{"formula": "Pd2P4S11O", "sg": "P2", "xc": "r2SCAN", "highest zone-center phonon frequency of the computed cell [1/cm]": 721.2}
{"formula": "Mg2PbSeS2", "sg": "C2/m", "xc": "HSE06", "highest zone-center phonon frequency of the computed cell [1/cm]": 332.3, "energy relative to the composition-weighted average of Mg2PbS3 and Mg2PbSe3 in their P-3m1 forms [meV per atom]": 6.065}
{"formula": "CsCl-type AlRu", "experiment": "Poisson's ratio 0.28 (polycrystal, experimental column of Table 8)", "xc": "r2SCAN", "highest zone-center phonon frequency of the computed cell [1/cm]": 342.8, "Voigt-Reuss-Hill Poisson ratio ν_VRH": 0.275, "longitudinal wave speed c_L in a polycrystal [km s⁻¹]": 6.889, "polycrystalline shear wave velocity [km s⁻¹]": 3.836, "elastic-constant Debye temperature T_D [K]": 537.2}
{"formula": "Rb4Li4Te3Se", "sg": "I4mm", "xc": "r2SCAN", "highest zone-center phonon frequency of the computed cell [1/cm]": 333.5, "energy relative to the composition-weighted average of RbLiTe and RbLiSe in their P4/nmm forms [meV per atom]": 8.723}
{"formula": "Sr2PbO4", "sg": "Pbam", "xc": "HSE06", "highest zone-center phonon frequency of the computed cell [1/cm]": 553.2}
{"formula": "Th2N2ClF", "sg": "R3m", "xc": "PBEsol", "highest zone-center phonon frequency of the computed cell [1/cm]": 619.5}
{"formula": "Sr4Te2Br3Cl", "sg": "Cm", "xc": "r²SCAN+D3(BJ)", "highest zone-center phonon frequency of the computed cell [1/cm]": 177.0, "energy relative to the composition-weighted average of Sr2TeBr2 and Sr2TeCl2 in their P-3m1 forms [meV per atom]": 3.488}
{"formula": "In3AlAs2SbP", "sg": "Cm", "xc": "HSE06", "highest zone-center phonon frequency of the computed cell [1/cm]": 365.5, "energy relative to the composition-weighted average of In3AlAs2Sb2 and In3AlAs2P2 in their Cmm2 forms [meV per atom]": 16.39}
{"formula": "Au2HgSiSe4", "sg": "I-42m", "xc": "PET-OMat-S (machine-learned potential)", "highest zone-center phonon frequency of the computed cell [1/cm]": 361.0}
{"formula": "AgBC4P3N", "sg": "R3m", "xc": "r2SCAN", "highest zone-center phonon frequency of the computed cell [1/cm]": 2302}
{"formula": "CuCrO2", "sg": "Cmcm", "case": "1.5 GPa", "experiment": "CuCrO2 (R-3m) at ambient pressure: ordered moment 2.8 μB (single crystal, for Cr, 5 K, neutron diffraction)", "xc": "r2SCAN", "highest zone-center phonon frequency of the computed cell [1/cm]": 749.9, "largest single-site spin moment (m_max) [μB]": 2.546}
{"formula": "Ba4AsBr2Cl3", "sg": "Imm2", "xc": "r2SCAN", "highest zone-center phonon frequency of the computed cell [1/cm]": 164.8, "energy relative to the composition-weighted average of Ba4AsBr5 and Ba4AsCl5 in their Immm forms [meV per atom]": 8.108}
{"formula": "K3LiO2", "sg": "Pn-3m", "xc": "LDA", "highest zone-center phonon frequency of the computed cell [1/cm]": 385.1}
{"formula": "Sr3CaSe4", "sg": "Cmmm", "xc": "PBEsol0+SOC", "highest zone-center phonon frequency of the computed cell [1/cm]": 205.2}
{"formula": "Cd3Zn2Sn", "sg": "P4/mmm", "xc": "PET-OMAD-S (machine-learned potential)", "highest zone-center phonon frequency of the computed cell [1/cm]": 143.2}
{"formula": "Zr3Ru6SnGe2", "sg": "Immm", "xc": "HSE06", "highest zone-center phonon frequency of the computed cell [1/cm]": 265.3, "energy relative to the composition-weighted average of ZrRu2Sn and ZrRu2Ge in their Fm-3m forms [meV per atom]": 11.89}
{"formula": "CaBr4", "sg": "P-1", "xc": "r2SCAN", "highest zone-center phonon frequency of the computed cell [1/cm]": 229.5}
{"formula": "MgCdZn2Te2Se2", "sg": "C2", "xc": "PBEsol", "highest zone-center phonon frequency of the computed cell [1/cm]": 290.8, "energy relative to the composition-weighted average of MgCdZn2Te4 and MgCdZn2Se4 in their I-42m forms [meV per atom]": 9.399}
{"formula": "Sc3TlIn2Te6", "sg": "C2/m", "xc": "LDA", "highest zone-center phonon frequency of the computed cell [1/cm]": 245.3}
{"formula": "Cu2Co2PtMn", "sg": "P4/mmm", "xc": "MACE-MPA-0 (machine-learned potential)", "highest zone-center phonon frequency of the computed cell [1/cm]": 230.4}
{"formula": "GaAlBSb3", "sg": "Imm2", "xc": "r2SCAN", "highest zone-center phonon frequency of the computed cell [1/cm]": 506.7}
{"formula": "TaNb2", "sg": "Fd-3m", "xc": "HSE06", "highest zone-center phonon frequency of the computed cell [1/cm]": 348.8, "Voigt-Reuss-Hill Poisson ratio ν_VRH": 0.366, "longitudinal wave speed c_L in a polycrystal [km s⁻¹]": 4.987, "polycrystalline shear wave velocity [km s⁻¹]": 2.293, "elastic-constant Debye temperature T_D [K]": 291.6}
{"formula": "RaZrO3", "sg": "Pm-3m", "xc": "r2SCAN", "highest zone-center phonon frequency of the computed cell [1/cm]": 763.0}
{"formula": "Fe3Ni2", "sg": "I4/mmm", "xc": "EAM (force field)", "highest zone-center phonon frequency of the computed cell [1/cm]": 295.7}
{"formula": "IrOCl", "sg": "P3m1", "xc": "r²SCAN+D3(BJ)", "highest zone-center phonon frequency of the computed cell [1/cm]": 481.6}
{"formula": "Ag2ICl", "sg": "P4/mmm", "xc": "r2SCAN", "highest zone-center phonon frequency of the computed cell [1/cm]": 146.6}
{"formula": "Co2B", "sg": "I4/mcm", "xc": "MACE-MPA-0 (machine-learned potential)", "highest zone-center phonon frequency of the computed cell [1/cm]": 504.6}
{"formula": "SnSi3", "sg": "Pmn2_1", "xc": "r2SCAN", "highest zone-center phonon frequency of the computed cell [1/cm]": 486.3}
{"formula": "Mg3Zn3S2Te4", "sg": "P1", "xc": "r2SCAN", "highest zone-center phonon frequency of the computed cell [1/cm]": 351.6, "energy relative to the composition-weighted average of Zn3STe2 and Mg3STe2 in their Imm2 forms [meV per atom]": 34.94}
{"formula": "cubic Sr2IrNiO6", "xc": "PBEsol", "highest zone-center phonon frequency of the computed cell [1/cm]": 749.8, "largest single-site spin moment (m_max) [μB]": 1.711}
{"formula": "BaRaSr4S6", "sg": "C2/m", "xc": "HSE06", "highest zone-center phonon frequency of the computed cell [1/cm]": 258.2, "energy relative to the composition-weighted average of RaSr2S3 and BaSr2S3 in their P-3m1 forms [meV per atom]": 1.259}
{"formula": "MgZnS2", "sg": "I-42d", "xc": "PBEsol", "highest zone-center phonon frequency of the computed cell [1/cm]": 352.4}